Calculations on orthorhombic GaIn2N2As (space group No. 44) with DFT-PBE (remark: without LO-TO splitting) yield a highest optical phonon frequency at Γ of 533 1/cm.

With DFT-PBEsol, we obtain for tetragonal PdNiCo10Fe2Mn2 (space group No. 139) ((001) plane strained biaxially by -2%) a perpendicular strain ε_⊥ along the (001) normal of 2.192 %.

Calculations on tetragonal Ga2Mn6CN (space group No. 123) with DFT-PBEsol yield a magnetic moment of 0.73 Bohr magnetons per atom.

With DFT (LDA), we obtain for tetragonal ordered InP0.25As0.75 (space group No. 115) a cell volume per atom of 27.1 A^3/atom.

Calculations on Pd5AgSn2 (space group Pmm2) (at 2.5 GPa) with PET-OMat-S (machine-learned potential) yield a cell volume per atom of 16.5 A^3/atom.

Calculations on rhombohedral ZnGeO3 (zinc metagermanate) (space group No. 161) (in the ZnSnO3 lattice) with HSE06@PBE yield a theoretical lowest direct band-gap energy E_dir of 1.792 eV.

Calculations on monoclinic Al8Fe3KO17 (space group No. 8) with PBE+U yield a maximum local spin moment of 4.280 μ_B.

With PET-MAD-S 1.6 (machine-learned potential), we obtain for trigonal Na4PNI2 (space group No. 156) a single-crystal elastic constant C11 of 21.47 GPa, a single-crystal elastic constant C12 of 29.66 GPa, a single-crystal elastic constant C13 of 11.42 GPa, a single-crystal elastic constant C33 of 39.66 GPa and a single-crystal elastic constant C44 of 10.41 GPa.

With DFT-PBE, we obtain for tetragonal Sr2GaTaO6 (strontium gallium tantalate) (space group No. 87) a theoretical band gap E_g of 4.07 eV.

With DFT-PBEsol, we obtain for a free-standing 2D crystal of GeBi2Te4 (remark: doubtful) an ionisation energy of 4.65 eV.

With DFT-PBEsol, we obtain for MnFe3N (space group Pm-3m) (-3% uniaxial strain along [110], other dimensions held) (remark: doubtful) a theoretical band gap E_g of 0.00 eV.

Calculations on wurtzite cadmium monosulfide (space group No. 186) with DFT-r2SCAN yield a theoretical band gap E_g of 1.62 eV. As measured, CdS (P63mc) has a band gap of 2.58 eV (at 1.3 K).

Calculations on orthorhombic ordered Sn0.5Si0.5O2 (space group No. 65) with DFT-PBE yield a lowest zone-center optical phonon frequency (negative if imaginary) of 133.5 1/cm.

With DFT-PBE, we obtain for monoclinic InNi2Sb (space group No. 4) (P = 4 GPa) a density of states within about 0.2 eV of the Fermi energy of 0.464 states/eV per atom.

With optB86b-vdW, we obtain for MgMnBi (space group F-43m) a density of states within about 0.2 eV of the Fermi energy of 0.889 states/eV per atom, an average Fermi velocity of 2.421 10⁵ m/s, a near-E_F spin polarization of -77.68 % and a maximum local spin moment of 3.458 μ_B.

With DFT (LDA), we obtain for tetragonal Cs3HI2 (space group No. 123) a formation energy per atom of -1.21 eV per atom.